compound; symmetry; case; observed; theory; remark; result
hydroxylated wurtzite ZnO(0001), with 5.6 bridging OH per nm²; -; "Mo atom (in ClMoO2; bonded to 2 O and Cl, and to 2 O of the surface) of the adsorbed product of the step O-H* + MoO2Cl2 → O-MoO2Cl* + HCl, coverage 0.92 per nm²"; -; r²SCAN+rVV10; "the slab has an unscreened polarization field; the product may have lower forms"; "shortest bond length Mo-O 1.69 Å; longest bond length Mo-O 1.78 Å; bond length Mo-Cl 2.62 Å; shortest bond length Mo-O (to the surface) 1.78 Å; longest bond length Mo-O (to the surface) 2.04 Å; height above the adsorbate-free surface's top heavy atom 1.3 Å"
AlB2-type TaB2; P6/mmm; -; volume 8.81 Å³/atom (diffraction); rev-vdW-DF2; -; volume 9 Å³ per atom
Al1 Sb1; F-43m; (111) intrinsic stacking fault, 2% biaxial tensile strain in the plane; -; HSE06 on r²SCAN geometries; -; step in an electron's potential energy across the fault (going towards the cation face) 0.016 eV
B2 Zr1; P6/mmm; Ni dissolved, rich limits from the elemental reference phases or the onset of spontaneous vacancy formation, neglecting secondary compound phases; -; optB86b-vdW on r²SCAN geometries; "not checked against measurements; may not be converged with the cell's size; this route is in doubt"; "equilibrium activation energy of diffusion as an interstitial, from its most stable site (Zr-rich) 6.85 eV; equilibrium activation energy of diffusion as an interstitial, from its most stable site (B-rich) 5.85 eV"
the gas-phase dissociation MoCp(allyl)⁻ → MoCp⁻ + allyl; -; -; -; ωB97M-V//ωB97X-D3(BJ); "not checked against measurements; a ground state's spin is unsure"; dissociation energy at 0 K 3.49 eV
gaseous ZrCp2; -; name: bis(cyclopentadienyl)zirconium; -; binary-encounter-Bethe (BEB) theory on Hartree-Fock orbitals with an ωB97M-V threshold; "not checked against measurements; Hartree-Fock's electronic state may differ from DFT's"; "total electron-impact ionization cross section at 50 eV 26.7 Å²; total electron-impact ionization cross section at 70 eV 27.7 Å²; total electron-impact ionization cross section at 100 eV 26.6 Å²; total electron-impact ionization cross section at 200 eV 20.7 Å²; total electron-impact ionization cross section at 500 eV 12.0 Å²; total electron-impact ionization cross section at 1000 eV 7.26 Å²"
amorphous SiO2 network; -; reaction Si-O + CH3OH → Si-OCH3 + H-O of one molecule with one Si-O bond, reaction product at one 1.63 Å bond chosen for a low-energy saddle point, where the attacked Si had 4 O neighbours and the leaving O had 2 Si, its other bond lying at 125° to this one; -; r²SCAN+rVV10; a learned potential made the glass; "Bader charge of the attacked Si 3.24 e; Bader charge of the leaving O -1.49 e; Bader charge of the molecule's O -1.38 e; Bader charge of the transferred H 0.68 e"
atomic phosphorus incorporated interstitially just below the Al-terminated (110) facet of Al3Ta; -; P areal density 1.4 nm⁻², energetically preferred site between 2.15 and 5 Å deep; -; r²SCAN+rVV10 on rescaled rev-vdW-DF2 geometries; "the same calculation in rev-vdW-DF2 missed its lab check on pure metals; metastable, as a structure with a displaced host atom lies over 1 eV lower"; "absorption energy (P taken from gaseous PH3 minus 3/2 H2, negative if exothermic) 4.01 eV; energy relative to P on the surface 4.76 eV"
the gas-phase oxidative addition RhCl(PF3) + SiH4 → RhH(SiH3)Cl(PF3); -; -; -; CCSD(T)//ωB97X-D3(BJ); the same calculation in ωB97M-V missed its lab check on transition metals' reaction enthalpies; reaction enthalpy at 298 K -197.5 kJ/mol
amorphous oxide with a metal composition of In:Ga:Zn = 4:2:3; -; "Ga atom (bonded to 4 O; 3.36 Å from the defect) at an O vacancy holding one H (charge -1; as H on metal; the missing O was bonded to 3 In; nearest metals In at 1.4 Å, In at 2.1 Å, In at 2.3 Å, Zn at 2.9 Å and Zn at 3.3 Å)"; -; r²SCAN; "not checked against measurements; a learned potential made the glass; it may ionize in a larger cell; metals trap two of the electrons, and in HSE06 such forms are almost never as stable as charge +1; without the cell's charged background, about 0.2 eV higher per unit of positive charge; with the core hole its sign may differ"; "initial-state Ga 1s binding-energy shift (relative to its element's mean in the defect-free film) -0.36 eV; initial-state Ga 1s binding-energy shift (relative to the same atom without the defect) -0.10 eV"
Ru(0001) slab with H adatoms in threefold fcc sites at full monolayer coverage; -; "Ta atom (in C10H31N5Ta, which has no bond to the surface; bonded to 5 N) of reacted Ta(NMe2)5 (turned into C10H31N5Ta (with H from the slab, with no bond to the surface)), 0.99 nm⁻² coverage"; -; RPBE ΔSCF on r²SCAN+rVV10 geometries; "not checked against measurements; other products may be lower; the hole is probably overscreened in this small cell; a charge-transfer final state, so the main line may lie higher; less sure for a transition metal in a compound"; core-level Ta 4f7/2 binding-energy shift (relative to Ta bonded to 5 N in gaseous Ta(NMe2)5, after adding the adsorbate-free surface's work function) 0.64 eV
F-43m 3C-SiC with P impurities filling 6.25% of the Si sites (N_P = 3.0×10²¹ cm⁻³); -; neutral dopants on a regular lattice, r2SCAN cell of the dopant-free crystal; -; r²SCAN; not checked against measurements; change from spin-orbit coupling in the Fermi level's depth in the band (undoped host with as many electrons in rigid bands) 0.000 eV
decomposition of surface-bound CCHCH2O to surface-bound CCHCHO and hydrogen adatom on Co(0001); -; -; -; rev-vdW-DF2; not checked against measurements; reaction energy (each species adsorbed separately) -0.23 eV
CO2 adsorbed on Mo(111); -; -; -; rev-vdW-DF2; -; "zero-point energy change on adsorption -0.01 eV; net Bader charge on the adsorbate -1.17 e; work function change on adsorption (one adsorbate per 1.2 nm²) 0.43 eV; highest harmonic wavenumber of the adsorbate 1271 cm-1"
gas-phase reaction ZnMe(NEtMe) → ZnHMe + MeN=CHMe; -; -; -; ωB97M-V//PBE0-D3(BJ); not checked against measurements; "reaction enthalpy at 298 K 85.5 kJ/mol; Gibbs energy of reaction at 298 K and 1 bar 43 kJ/mol; Gibbs energy of reaction at 500 K and 1 bar 11 kJ/mol; Gibbs energy of reaction at 700 K and 1 bar -21 kJ/mol"
Cu(CF3C(O)CC(CF3)O)(cod) adsorbed on Al-terminated θ-CuAl2(001); -; cod: 1,5-cyclooctadiene; -; rev-vdW-DF2; some starts fell apart, so it may be short-lived; "Cu-O bond length within the adsorbate 2.14 Å; longest O-C bond length within the adsorbate 1.51 Å; longest C-F bond length within the adsorbate 1.38 Å"